DFT results

| formula | symmetry | system | theory | remark | result | expt. |
|---|---|---|---|---|---|---|
| orthorhombic Li₂MnFeO₄ | Pmm2 | Mg on the Li site (site 2 of 2), 25% Mg | r2SCAN+rVV10 | - | density of states within about 0.4 eV of the Fermi level 0.359 states/eV per atom; spin polarisation near the Fermi level -8.37 %; net spin moment of the cell 16.46 μB; largest spin moment on one atom 3.890 μB | - |
| orthorhombic Ta₃NbC₄ | Cmmm | Mo on the Ta site (site 2 of 2), 1 in 12 | PBEsol | - | density of states within about 0.4 eV of the Fermi level 0.333 states/eV per atom | - |
| monoclinic MgCdZn₆O₈ | Cm | - | PBEsol | - | lattice constant a 10.54 Å; lattice constant b 6.554 Å; lattice constant c 7.735 Å; β of the conventional cell 132.7 ° | - |
| cubic cadmium oxide (CdO) | Fm3̄m | - | LDA | - | longitudinal speed of sound in a polycrystal 5.607 km/s; transverse speed of sound in a polycrystal 2.755 km/s; elastic Debye temperature 398.1 K | Debye temperature = 450 K |
| trigonal TaWS₃Te | P3m1 | Cl on the S site (site 3 of 3), 8.33% Cl | r2SCAN+rVV10 | - | density of states within about 0.4 eV of the Fermi level 0.285 states/eV per atom | - |
| orthorhombic IrPdGe₂ | Pmc2₁ | - | PET-OMat-S (machine-learned potential) | - | shear modulus (Hill average) 61.31 GPa; Young's modulus (Hill average) 161.5 GPa; Poisson's ratio (Hill average) 0.317; longitudinal speed of sound in a polycrystal 4.495 km/s; transverse speed of sound in a polycrystal 2.327 km/s; elastic Debye temperature 306.0 K | - |
| trigonal InAl₂As₃ (112̄0) | P3m1 | 6.2 Å film | HSE06@PBE | - | electron affinity 4.6 eV | - |
| Bi₂InSbTe₆ | - | Zr on the Bi site (site 1 of 2) in a sheet, 1 in 4 | r2SCAN | - | lattice constant a 4.337 Å; lattice constant b 7.522 Å; height between the outermost atoms 7.356 Å; mean distance from the doped site to its 6 nearest neighbours 2.939 Å; change in area per atom -0.497 % | - |
| monoclinic MgCu₂TiO₄ | C2/m | - | PBE | - | shortest distance between two atoms 1.840 Å | - |
| CdZn3S4 | P3m1 | Bi substituting for S (site 4 of 8), 4.17% Bi | PBEsol0 | doubtful: a missing or small moment may come from starting with too little spin, or none | calculated widest gap near the Fermi level 1.237 eV; calculated gap between filled and empty levels 0.000 eV; net spin moment of the cell 0.000 μB; largest spin moment on one atom 0.000 μB | Cd0.25Zn0.75S (alloy, P63mc): band gap = 3.2 eV (film, optical absorption) |
| orthorhombic chromium sulfide bromide (CrSBr) | Pmmn | 2D form, 2 layers | SCAN | - | calculated band gap 1.3 eV | CrSBr (Pmmn): optical gap = 1.33 eV (film, 3 layers, 4 K, micro-photoluminescence) |
| α-tin monoselenide | Pnma | 2D form, 2 layers | LDA | - | ionization energy 4.6 eV | SnSe (orthorhombic (GeS-type, Pnma)): ionisation energy = 4.92 eV ((100) face, XPS secondary cut-off) |
| Ge3Si3N8 | C2 | - | PBE | - | lattice constant a 9.430 Å; lattice constant b 6.686 Å; lattice constant c 6.620 Å; density 4.614 g/cm³; mean distance to the nearest neighbour 1.773 Å; β of the conventional cell 134.4 ° | - |
| orthorhombic dicalcium stannide | - | Ag on the Ca site (4-fold site), 1 in 16 | SCAN | doubtful: it includes the strain energy of another functional's geometry | substitution energy 0.9 eV | - |
| SiS2-type beryllium chloride | - | neutral Be vacancy, 30-atom cell | PBEsol+D3(BJ) | - | net spin moment of the cell 2 μB; largest spin moment on one atom 0.226 μB | - |
| tetragonal Si₂GeN₄ | I4̄2d | - | GFN1-xTB (tight binding) | - | volume 11 Å³/atom | - |